First-principles data

Formula  Space group  System  lab value  Theory  Remark  Result
Sr₂RbCsI₆  P4/mmm  P = 1 GPa  -  PBE+D3(BJ)  -  calculated smallest direct gap 3.842 eV
InAl2N2As  P3m1  -  -  optB88-vdW  -  formation energy -0.46 eV/atom
vacancy-ordered double perovskite cesium chloroplatinate  Fm-3m  -  -  GGA-PBE  -  Poisson's ratio (Hill average) 0.278; longitudinal speed of sound in a polycrystal 2.629 km/s; transverse speed of sound in a polycrystal 1.459 km/s; elastic Debye temperature 155.6 K
TaMoSn2S8  Pmm2  +0.5% biaxial strain in the (010) plane  -  r2SCAN+D3(BJ)  -  longest distance from Ta to its first shell of neighbours 2.477 Å; strain normal to the (010) plane -0.224 %
SnSiC2  P-4m2  +1.5% biaxial strain in the (110) plane  -  PBE+D3  doubtful  volume 13.2 Å³/atom
Ga₄TeSe₂S  R3m  -  -  LDA  -  volume 24.4 Å³/atom
tungsten(VI) oxide  Cmcm  -  WO3 (P21/c): smallest direct gap = 3.5 eV (direct optical gap, photoelectrochemical)  r²SCAN  -  calculated smallest direct gap 1.792 eV
Sn2HfTe4Se2  -  sheet  -  rSCAN  -  work function 5.49 eV
Zn₃Cd₂MgO₆  P3m1  -  -  PET-OMat-S (machine-learned potential)  -  elastic constant C44 29.78 GPa; Poisson's ratio (Hill average) 0.359; longitudinal speed of sound in a polycrystal 5.321 km/s; transverse speed of sound in a polycrystal 2.493 km/s; elastic Debye temperature 348.1 K
GeSi5N8  I-4  +3% biaxial strain in the (100) plane  -  optB88-vdW  doubtful  hole mass (harmonic mean over directions) 1.391 m_e
Mg₂RbCsBr₆  P-6m2  -  -  HSE06@PBE  -  calculated smallest direct gap 5.061 eV
ZnSnO₂  P4mm  P = 1 GPa  -  PBE+D3(BJ)  -  volume 16.0 Å³/atom
alpha-tantalum hemicarbide  P-3m1  P = 15 GPa  -  LDA  -  density of states within about 0.2 eV of the Fermi level 0.238 states/eV per atom
ordered W₀.₇₅Mo₀.₂₅Se₂  Pmm2  +1.5% biaxial strain in (010), no Poisson relaxation  -  GFN1-xTB (tight binding)  doubtful  mean electron effective mass 0.96 m_e
ZnCdGe₂O₆  R3  -  -  PW91  doubtful  hole mass (harmonic mean over directions) 2.447 m_e
TiHfGe₂O₈  Pm  +2.4% [010] uniaxial strain, lateral dimensions fixed  -  GGA-PBEsol  doubtful  mean electron effective mass 4.48 m_e
wurtzite zinc selenide  P6₃mc  -  -  LDA  -  elastic constant C33 135.7 GPa; elastic constant C44 25.42 GPa
SnSc₂BaO₆  R32  -  -  vdW-DF-C09  doubtful: it includes the strain energy of another functional's geometry  formation energy -3.05 eV/atom
Mg2HgSeTe2  I-4m2  -  -  GGA-PBEsol  -  elastic constant C13 35.81 GPa; elastic constant C33 44.80 GPa; elastic constant C44 19.07 GPa; Poisson's ratio (Hill average) 0.354; longitudinal speed of sound in a polycrystal 3.369 km/s; transverse speed of sound in a polycrystal 1.601 km/s
Cd₃ZnSe₂Te₂  P3m1  -  -  SevenNet-0 (machine-learned potential)  -  formation energy -0.53 eV/atom
Fe₂SiP  Pmc2₁  nonmagnetic calculation  -  GGA-PBEsol  -  calculated band gap 0.00 eV
Al₅Ta₃  Pmmm  -  -  PET-OMAD-S (machine-learned potential)  -  volume 16.0 Å³/atom
AgNbO3  Cmcm  -1% uniaxial strain along [001]  unstrained AgNbO3 (Pbcm): volume = 12.15 Å³/atom (292 K, diffraction)  GGA-PBEsol  -  volume 11.8 Å³/atom
W₃NbO₈  Cmmm  ε_[001] = +4.5%, uniaxial  -  GGA-PBEsol  doubtful: the cells may differ in a second way, such as a distortion that only some of them made, so their differences needn't come from the stated change  volume 11.4 Å³/atom
BiCd₂Cl  R-3m  -  -  GGA-PBEsol  -  density of states within about 0.2 eV of the Fermi level 0.330 states/eV per atom; mean Fermi velocity 6.865 10⁵ m/s
ordered W₀.₅Mo₀.₅Te₂  -  isolated sheet, uniaxial strain of -1.5% in the sheet plane, transverse to the shortest primitive vector  -  GGA-PBEsol  -  ionization energy 4.82 eV
WSeO₆  P4mm  -  -  GGA-PBE  -  volume 14.1 Å³/atom
GaAlCr₂O₆  R3  -  -  PET-OMat-S (machine-learned potential)  not the ground state; without LO-TO splitting  highest zone-center phonon frequency 673 cm-1
ordered Zr₀.₂₅Ti₀.₇₅Si  Cmc2₁  biaxially strained by -1.5% in the (100) plane  -  r²SCAN  -  longest distance from Zr to its first shell of neighbours 2.809 Å; strain normal to the (100) plane 1.057 %
GeSnO₃  Pm-3m  -  -  GGA-PBE  -  lowest optical phonon at the zone centre (negative if imaginary) -240.2 cm⁻¹
ordered Zr₀.₅Ti₀.₅Si  P-6m2  -  -  PET-OMAD-S (machine-learned potential)  -  elastic constant C44 117.9 GPa; Poisson's ratio (Hill average) 0.273; longitudinal speed of sound in a polycrystal 6.738 km/s; transverse speed of sound in a polycrystal 3.765 km/s; elastic Debye temperature 480.8 K
Al3AsSb2  P3m1  +4.5% shear strain between [0001] and [1-100]  -  PET-MAD-S 1.6+D3(BJ) (machine-learned potential)  -  energy relative to the unstrained cell 4.587 meV/atom; shear stress 1.260 GPa